DFT results

* ordered Ta4Al0.5Ga0.5Ge [P422]: LDA electronic density of states near the Fermi level (within about 0.4 eV) 0.614 states/eV per atom
* CaIrO3-type magnesium metagermanate, -1% biaxial strain in the (010) plane: PBEsol (remark: without LO-TO splitting) top zone-centre optical mode 746 1/cm [measured: unstrained MgGeO3 (R-3): highest zone-centre phonon = 722 cm⁻¹ (powder, Raman and infrared spectroscopy)]
* PdAlSb [F-43m], on the lattice of NiAlSb: SevenNet-l3i5 (machine-learned potential) (remark: without LO-TO splitting) top zone-centre optical mode 277 1/cm
* NaDyS2 [R-3m], +1% biaxial strain in the (11-20) plane: MACE-MPA-0 (machine-learned potential) min. optical phonon freq. at Γ (imag. as negative) 110.1 1/cm